First-principles data

Within SG4, a neutral Ti-on-Hf antisite (site 2 of 2) in Hf3TiN4 in P4/mmm (32-atom cell) is found to have a density of states N(E) averaged over approximately E$_F$ ± 0.4 eV of 0.386 states/eV per atom.
Within PET-OMAD-S+D3(BJ) (machine-learned potential), SrInSnH in P3m1 is found to have an average volume per atom of 22.4 A^3/atom.
Li$_2$TeS$_3$ in P2$_1$/c was studied in PBEsol, where its cell parameter a equals 5.355 Å, its b lattice parameter equals 11.32 Å, its lattice parameter c equals 7.668 Å, its ρ$_{calc}$ equals 3.396 g/cm^3, its mean nearest-neighbor separation equals 2.450 Å and its β angle of the conventional unit cell equals 91.25 °. Measurements on it find a = 5.437 Å (single crystal, 293 K, single-crystal X-ray diffraction, on the paper's own axes).
Within rev-vdW-DF2, a neutral Y monovacancy in Y$_2$Rh$_3$Cu in R$\bar{3}$m (supercell of 24 atoms) (remark: doubtful: the average over energy may be far from the value at the Fermi level itself, and can even change the other way) is found to have a density of states N(E) averaged over approximately E$_F$ ± 0.4 eV of 0.816 states/eV per atom.
Ti$_6$MoW$_3$Rh$_2$ in I4mm was studied in PBEsol, where its average volume per atom equals 15.1 A^3/atom.
fergusonite-type YVO$_4$ was studied in r2SCAN, where its cell parameter a equals 7.119 Å, its b lattice parameter equals 11.20 Å and its lattice parameter c equals 5.034 Å.
A (010) slab of MgHgSe$_2$ in Cm (4.3 Å slab) was studied in PET-MAD-S 1.6 (machine-learned potential), where its E$_{surf}$ equals 0.31 J m-2.
Sr2GaSbP in P21/m was studied in r2SCAN, where its cell parameter a equals 7.393 Å, its b lattice parameter equals 4.444 Å, its lattice parameter c equals 9.712 Å, its ρ$_{calc}$ equals 4.341 g/cm^3, its mean nearest-neighbor separation equals 2.633 Å and its β angle of the conventional unit cell equals 107.5 °.